According to r2SCAN, Y2BaO4 (Pnma, orthorhombic) has a mean atomic volume of 15.6 Å^3/atom.
At the r²SCANh level, Ta16CuLi15O48 (P-1, triclinic) shows a mean atomic volume of 11.1 Å^3/atom.
At the r²SCAN+rVV10 level, La5KSe8 (I-4, tetragonal) shows a mean atomic volume of 27.1 Å^3/atom.
At the HSE06 level, Y2SiTe (Cmcm, orthorhombic) shows a mean atomic volume of 25.1 Å^3/atom.
At the r²SCANh level, CaZn7O16 (R-3, rhombohedral) shows a mean atomic volume of 9.9 Å^3/atom.
According to r²SCAN+rVV10, calcite-type TiBO3 (R-3c) has a mean atomic volume of 9.3 Å^3/atom. In the lab, it shows a volume of 9.42 Å³/atom (diffraction).
At the HSE06 level, SnMgLi2S4 (I-4, tetragonal) shows a mean atomic volume of 22.3 Å^3/atom.
According to r²SCAN+rVV10, KZn4As2P (P4/mmm) has a mean atomic volume of 20.6 Å^3/atom.
At the r²SCAN+rVV10 level, TiSc2N3 (I4/mmm, tetragonal) shows a mean atomic volume of 10.6 Å^3/atom.
According to r2SCAN, ZrAs (P213, cubic) has a mean atomic volume of 19.3 Å^3/atom. Measurements on ZrAs (P63/mmc) find a volume of 20.16 Å³/atom (diffraction).
At the r2SCAN level, X1-Sm2SiO5 shows a mean atomic volume of 13.2 Å^3/atom.
According to HSE06+D3, ZnCdSeS (R3m, rhombohedral) has a mean atomic volume of 23.3 Å^3/atom.
At the r2SCAN level, V2ZrSe4 (C2/m, monoclinic) shows a mean atomic volume of 21.5 Å^3/atom.
According to r2SCAN, Y2Re3Si5 (P4/mnc) has a mean atomic volume of 16.5 Å^3/atom.
According to r²SCAN+rVV10, Bi6Al2Ca5 (Pbam, orthorhombic) has a mean atomic volume of 30.5 Å^3/atom.
According to r2SCAN, monoclinic WY2O6 has a mean atomic volume of 12.4 Å^3/atom. When WY2O6 (P212121) is measured, the volume is 13.01 Å³/atom (diffraction).
At the r²SCAN0 level, Zr4CdCa23O32 (Cmmm, orthorhombic) shows a mean atomic volume of 14.3 Å^3/atom.
At the r2SCAN level, Ta9ZrSi6N2 (Amm2, orthorhombic) (nonmagnetic calculation) shows a mean atomic volume of 14.5 Å^3/atom.
At the r2SCAN level, PdNa2S2 (Cmc21, orthorhombic) shows a mean atomic volume of 19.8 Å^3/atom.
At the r2SCAN level, TiBi2O5 (Cmc21, orthorhombic) shows a mean atomic volume of 15.5 Å^3/atom.
According to r²SCAN+rVV10, Sn16AsF56B7 (Cm, monoclinic) has a mean atomic volume of 15.4 Å^3/atom.
According to r2SCAN, Y4In2O (P21/m) has a mean atomic volume of 26.4 Å^3/atom.
At the r2SCAN level, Bi2Ag2Ca (Cmcm, orthorhombic) shows a mean atomic volume of 25.5 Å^3/atom.
At the r2SCAN level, Ti6Li2O13 (C2/m, monoclinic) shows a mean atomic volume of 12.4 Å^3/atom. Experiment gives it a volume of 12.32 Å³/atom (diffraction).